## ZnAs2 [P21/c]
GGA-PBEsol results
energy of formation: -0.10 eV per atom
experiment: formation enthalpy -73.61 kJ/mol (emf of a molten-salt cell)

## Te$_{2}$O$_{3}$F$_{2}$ [P$\bar{1}$, No. 2], nanosheet, 2 monolayers
r²SCAN+rVV10 results
cleavage energy: 0.60 J/m²

## Ga$_{2}$SeS [Cm, No. 8], nanosheet, 1 layer thick
r²SCAN+D3(BJ) results
cleavage energy: 0.26 J/m²

## Fr$_{4}$OCl$_{2}$, slab cut parallel to the (100) plane, ~14 Å thick, indexed on the ordered crystal's axes
GGA-PBEsol results
ionization potential: 2.18 eV

## Bi3TeSe3 [P21/m], Pb substituting for Bi (next to 4 Se and 2 Te), 1 in 12
r²SCAN results
substitution energy: -0.84 eV

## BaAg$_{2}$GaGe [P4/nmm, No. 129], neutral vacancy on the Ag sublattice (4-fold site), 30 atoms per supercell
GGA-PBEsol results
density of states within about 0.4 eV of the Fermi level: 0.549 states/eV per atom

## MnNi$_{3}$ [P6$_{3}$/mmc, No. 194]
r²SCAN+rVV10 results
net moment: 1.44 μB per atom
experiment: MnNi3 (Cu3Au type, Pm-3m): saturation moment per atom 1.1 μB (0 K, ordered state)

## AgZn$_{2}$AlO$_{4}$ [I$\bar{4}$2m, No. 121], N atom occupying an O lattice site, substitution level 1/20
SevenNet-0 (machine-learned potential) results
substitution energy: 3.79 eV

## Ti$_{4}$MoBi [C2/m, No. 12], Pb atom occupying a Bi lattice site, substitution level 1/6
GGA-PBEsol results
substitution energy: 0.18 eV

## KCaBr$_{3}$ [R$\bar{3}$, No. 148], (10$\bar{1}$1) facet, thickness t = 12.5 Å
GGA-PBEsol results
ionization potential: 6.18 eV

## Nb2Co7 [C2/m], (001) surface, 11.7 Å film
r²SCAN results
remark: doubtful
density of states within about 0.2 eV of the Fermi level: 1.018 states/eV per atom
spin polarisation near the Fermi level: -34.44 %
largest spin moment on one atom: 1.801 μB

## Zn2Cr3GaSe8 [R-3m]
r²SCAN results
remark: not the ground state
largest spin moment on one atom: 3.025 μB

## Sr$_{2}$Mg$_{6}$Sn$_{3}$ [P$\bar{6}$2m, No. 189], (10$\bar{1}$0) facet, thickness t = 22.4 Å
GGA-PBEsol results
surface energy: 0.62 J/m²

## HfCoSi3 [Cmmm], (100) surface, 5.7 Å film
GGA-PBEsol results
density of states within about 0.2 eV of the Fermi level: 0.699 states/eV per atom

## Ga2STe2 [Imm2], (100) surface, 6.2 Å film
DFT-LDA results
ionization potential: 5.52 eV

## Ge$_{5}$Si$_{11}$ [Cm, No. 8], Pb atom occupying a Si lattice site (site 11 of 11), substitution level 1/22
HSE results
calculated widest gap near the Fermi level: 0.943 eV
calculated gap between filled and empty levels: 0.943 eV